Calculated properties

crystal  space group  system  theory  average volume per atom [Å³ per atom]  lab value
MgAg2SnTe4  P-42m  -  PET-MAD-S 1.6 (machine-learned potential)  33.6  -
PNBr2  Cmc21  -  r²SCAN+D3(BJ)  27.4  PNBr2 (Pnma): volume 26.67 Å³/atom (diffraction)
rock-salt vanadium monocarbide  Fm-3m  -  SevenNet-l3i5 (machine-learned potential)  9.0  volume 9.14 Å³/atom (diffraction)
W4Cr  R-3m  -  r2SCAN  15.1  -
Ti4Ga2GeC  P-3m1  1/1 SL  r2SCAN  15.1  -
Ba2TaNbO6  P4/mmm  1/1 SL  r2SCAN  13.8  -
YErPd2As2P2  P4mm  1 + 1 superlattice  PBEsol+U  17.9  -
K2ZrTiO6  Cm  1/1 SL  MACE-MPA-0 (machine-learned potential)  14.1  -
CsRbAg2Cd2Se4  P-4m2  1/1 SL  PBEsol  27.1  -
SrInSnH  P3m1  -  PBEsol  23.7  -
Zr2Sc2Co3Ga  P4mm  2/2 SL  MACE-MPA-0 (machine-learned potential)  16.7  -
Cu3Sn  I4/mmm  -  r2SCAN  14.0  Cu3Sn (Cmcm): volume 14.29 Å³/atom (293 K, diffraction)
W2Ag2CuAl3  P4mm  -  PBEsol  15.0  -
KInO2  P63/mmc  -  LDA  13.7  -
CaLaCu2Si4  Amm2  -  r2SCAN  18.2  -
CsAuSe2  P4/mbm  -  r2SCAN  33.0  -
PdRhAl4  P4/mmm  1 + 1 superlattice  MACE-MPA-0 (machine-learned potential)  17.1  -
antiperovskite Sc3InN  Pm-3m  -  r2SCAN  17.8  volume 17.60 Å³/atom (diffraction)
La2AuZnSiGe  P-6m2  1/1 SL  SOGGA  22.3  -
Sr2MnZnO2SeS  P3m1  1/1 SL  LDA+U  19.4  -
Ca2Al2Ga2SnGe  Cmmm  1/1 SL  r2SCAN  21.0  -
HfFeIr2Co2Al2  P-4m2  -  MACE-MPA-0 (machine-learned potential)  13.9  -
Hg2ZnCdS4  Pm  2/2 SL  PET-MAD-S 1.6 (machine-learned potential)  24.1  -
CaCe3Se4  Cmmm  -  PBEsol  25.1  -